At the DFT-LDA level, the (10-10) face of NiAs-type SnCu (film thickness 10.9 Å) (remark: doubtful: it includes the strain energy of another functional's geometry) shows a surface energy of 1.1 J/m^2.

At the DFT (PBEsol) level, As substituting for Se (next to 1 Mg and 3 Zn) in MgZnSe2 (P3m1) (under -0.8% of biaxial strain in the (0001) plane, 1 in 18) shows a calculated widest DOS gap near the Fermi level E_F of 1.418 eV and a calculated occupied-unoccupied gap of 0.000 eV.

At the DFT (PBE) level, CdSnSiGeO7 (P1, #1) shows a cell volume per atom of 13 Å^3/atom.

According to RPBE, zinc-blende AlP (F-43m, #216) has a cell volume per atom of 21 Å^3/atom.

According to DFT-LDA, InSi2NbO8 (I-4m2) (remark: doubtful: it includes the strain energy of another functional's geometry) has a formation enthalpy of -2.8 eV/atom.

According to DFT (PBE), hcp Ti has an average DOS within approximately ±0.4 eV of the Fermi level of 1.254 states/eV per atom, a polarization-averaged intraband plasma energy of 3.808 eV, a basal-plane Drude plasma energy ħω_p of 3.778 eV, a Drude ħω_p (c-axis component) of 3.868 eV, a ρ × λ (directional average) of 11.73 10⁻¹⁶ Ω m² and a ρ_0λ within the basal plane of 12.68 10⁻¹⁶ Ω m². In experiments on it, the plasma energy is 2.52 eV (Drude fit by eye to infrared optical constants).

At the DFT (PBEsol) level, a neutral missing gallium atom in 3C-GaP (32-atom supercell, P-rich conditions) shows an energy of formation of 3.6 eV.

At the DFT (PBEsol) level, the (11-20) face of TiTaCN (R3m, #160) (film thickness 4.6 Å) shows an average DOS within approximately ±0.2 eV of the Fermi level of 0.470 states/eV per atom.